First-principles data

PdPtTe$_{2}$ in P$\bar{3}$m1, +2.4% uniaxial strain along [1-100] by GGA-PBEsol => length of lattice vector a 4.234 Å, lattice parameter c 5.581 Å, ρ 10.89 g/cm3, mean nearest-neighbour distance 2.761 Å, shortest Pt nearest-neighbour distance 2.751 Å, first-shell Pt bond distance (max.) 2.825 Å
Sr2TiNbO6 in P4/mmm, -0.8% biaxial strain in the (110) plane by WC => DOS near E$_{F}$ (about ±0.2 eV) 0.205 states/eV per atom, strain energy 2.201 meV atom⁻¹, mean biaxial stress (tension positive) -3.561 GPa
ordered Pt$_{2}$Ge$_{0.25}$Si$_{0.75}$ in Pm by GGA-PBEsol => atomic volume 14.7 Å³/atom
HfNiGe in F$\bar{4}$3m by PET-OMat-S (machine-learned potential) => atomic volume 16.7 Å³/atom
La$_{2}$HfN$_{2}$O$_{2}$ in P$\bar{6}$m2 by r²SCAN => ρ 7.630 g/cm3, mean nearest-neighbour distance 2.272 Å, length of lattice vector a 3.596 Å, lattice parameter c 10.03 Å, average distance from the O site to its 4 nearest neighbors 2.347 Å
rock salt hafnium(IV) carbide by rSCAN => E$_{f}$ -1.15 eV per atom; vs experimental value: formation enthalpy = -52.3 kcal/mol (298 K)
Ta2Nb2CN3 in P-6m2, +1.6% biaxial strain in the (0001) plane by GGA-PBE => out-of-plane strain ε$_{⊥}$ for the (0001) orientation -1.743 %
ordered Sc$_{0.5}$In$_{0.5}$N in P$\bar{3}$m1, -1.2% uniaxial strain along [0001] by GGA-PBE => average lateral strain 0.239 %
yttrium orthoniobate in P$\bar{4}$m2 by SevenNet-l3i5 (machine-learned potential) => atomic volume 11.8 Å³/atom; vs experimental value: YNbO4 (C2/c): volume = 12.22 Å³/atom (diffraction)
PbS2O5 in P21/c, +3% biaxial strain in the (001) plane, other dimensions held by GGA-PBE (remark: doubtful) => electron effective mass 1.61 m_e
Sr$_{3}$ZrTi$_{2}$O$_{9}$ in P4/mmm, +0.8% biaxial strain in the (001) plane by GGA-PBE => atomic volume 13.2 Å³/atom
AgCo2AsO4 in Pmn21 by PBE+U => highest spin magnetic moment among all atomic sites 2.630 μ_B